DFT results

SevenNet-l3i5 (machine-learned potential) run on bismuth scandium oxide (BiScO₃) [Pnma, #62] finished: volume = 13.4 Å³/atom; vs observed: BiScO3 (C2): volume = 13.73 Å³/atom (diffraction)
GGA-PBEsol run on rutile MgF2 [P42/mnm], -1.2% biaxial strain in the (001) plane finished: volume = 10.8 Å³/atom; vs observed: unstrained MgF2 (P42/mnm): volume = 10.88 Å³/atom (diffraction)
PET-OMat-S (machine-learned potential) run on InAl3N4 [P3m1], -3.6% uniaxial strain along [0001] finished: volume = 11.7 Å³/atom
MACE-MPA-0 (machine-learned potential) run on In2Ga2SbBi3 [Pm], -3.6% biaxial strain in the (001) plane finished: volume = 28.9 Å³/atom
PBE+D3(BJ) run on ordered GeS₁.₅Se₀.₅ [P3m1, #156] finished: volume = 20.0 Å³/atom
PET-OMAD-S (machine-learned potential) run on TiSi₅C₆ [P3m1, #156] finished: volume = 10.8 Å³/atom
GGA-PBE run on Co4SnP [P-6m2] finished: volume = 12.2 Å³/atom
PET-MAD-S 1.6+D3(BJ) (machine-learned potential) run on In2GaAlSe6 [P-6m2] finished: volume = 24.2 Å³/atom